DFT results

CoNi3B2 (space group Fmm2) (+1.5% biaxial strain in the (001) plane) was studied in DFT-LDA, where its magnetic moment per atom equals 0.1 μ_B/atom.
monoclinic WZr3SeTe7 (space group Pm, No. 6) was studied in r2SCAN+rVV10, where its D_calc equals 6.740 g cm⁻³, its mean NN distance equals 2.794 Å, its a equals 6.680 Å, its cell parameter along the b axis equals 3.816 Å, its lattice parameter c equals 14.01 Å and its conventional-cell β equals 99.43 degrees.
Li2ClBr (space group P3m1) (+2% biaxial strain in the (0001) plane) was studied in r2SCAN meta-GGA, where its lowest optical phonon frequency at Γ (imaginary shown as negative) equals 65.63 cm^-1 and its mean electronic dielectric constant ε∞ equals 2.514.
trigonal ordered In0.25Ga0.75Se0.25S0.75 (space group P3m1, No. 156) was studied in optB88-vdW, where its electron effective mass equals 0.14 m_0.
Within r2SCAN meta-GGA, rhombohedral Li8VO6 (space group R-3, No. 148) (remark: doubtful) is found to have a DOS spin polarization near EF of 100 %.
Within LAK, monoclinic ordered Ge0.5Si2.5N4 (space group Pm, No. 6) (+2.4% biaxial strain in the (010) plane) is found to have an electron effective mass of 0.43 m_0.
Within DFT (PBEsol), tetragonal La2MnSb4 (space group P-4m2, No. 115) is found to have a volume of 28 Å3/atom.
monoclinic ordered W0.75Mo0.25Se1.5Te0.5 (space group Pm, No. 6) (-0.8% biaxial strain in the (001) plane) was studied in DFT (PBE), where its harmonic average of the effective mass of holes over crystal directions equals 1.020 m_0.
Within r2SCAN+rVV10, monoclinic Zr2SbAs3S12 (space group Pm, No. 6) (remark: doubtful: it includes the strain energy of another functional's geometry) is found to have a ΔHf of -0.6 eV atom⁻¹.
Within PET-OMat-S (machine-learned potential), δ2-MoN (at 5 GPa) is found to have a lowest optical phonon frequency at Γ (imaginary shown as negative) of 160.3 cm^-1.
Within DFT-LDA, monoclinic CoMg3O4 (space group Pm, No. 6) is found to have a calculated VBM–CBM gap of 0.4 eV.
Within DFT (PBE), a sheet of YCl3 (remark: doubtful) is found to have a harmonic average of the effective mass of holes over crystal directions of 3.508 m_0.
orthorhombic Ga2InP2As (space group Imm2, No. 44) (-2.4% uniaxial strain along [100]) was studied in GFN1-xTB (tight binding), where its volume equals 23 Å3/atom.
Within WC, CuPt-ordered InGaSb2 (space group R3m) (+2% biaxial strain in the (11-20) plane, other dimensions held) is found to have a DOS within ~0.2 eV of EF of 0.026 states/eV per atom.
CrBiMoSb3 (space group Pm) (+2.4% uniaxial strain along [100]) was studied in MACE-MPA-0 (machine-learned potential), where its volume equals 24 Å3/atom.
As measured, unstrained SnTe (NaCl type, Fm-3m) has a bulk modulus of 42 GPa (mean cation polyhedral modulus, equals crystal's by symmetry). rhombohedral SnTe (space group R-3m, No. 166) (on the lattice of GeTe) was studied in vdW-DF-cx, where its B0 equals 84 GPa.
Within vdW-DF-C09, orthorhombic FeCoF4 (space group Cmmm, No. 65) (-0.8% uniaxial strain along [010]) is found to have a volume of 12 Å3/atom.
Within PBE+D3(BJ), trigonal MoReS3Se (space group P3m1, No. 156) is found to have a volume of 18 Å3/atom.
Within optB88-vdW, VSnSe2S2 (space group P3m1) is found to have a magnetic moment per atom of 0.2 μ_B/atom.
Within DFT-LDA, trigonal AgScO2 (space group P3m1, No. 156) is found to have a calculated Eg^dir of 0.629 eV.
Within DFT (PBEsol), laffittite (AgHgAsS3) (-1.5% biaxial strain in the (001) plane) (remark: doubtful) is found to have a harmonic average of the effective mass of holes over crystal directions of 0.769 m_0.
A sheet of ordered GaTe0.5Se0.5 (+4.5% uniaxial strain along a shortest lattice vector) was studied in r2SCAN meta-GGA (remark: doubtful), where its E_vac − E_CBM equals 4.3 eV.
InBN2 (space group R3m) was studied in r2SCAN meta-GGA, where its electron effective mass equals 0.19 m_0.
In the lab, unstrained SrBiO3 (P21/c) shows a volume of 15.38 Å³/atom (diffraction). monoclinic SrBiO3 (space group P21/c, No. 14) (+4.5% biaxial strain in the (001) plane) was studied in DFT (PBEsol), where its volume equals 16 Å3/atom.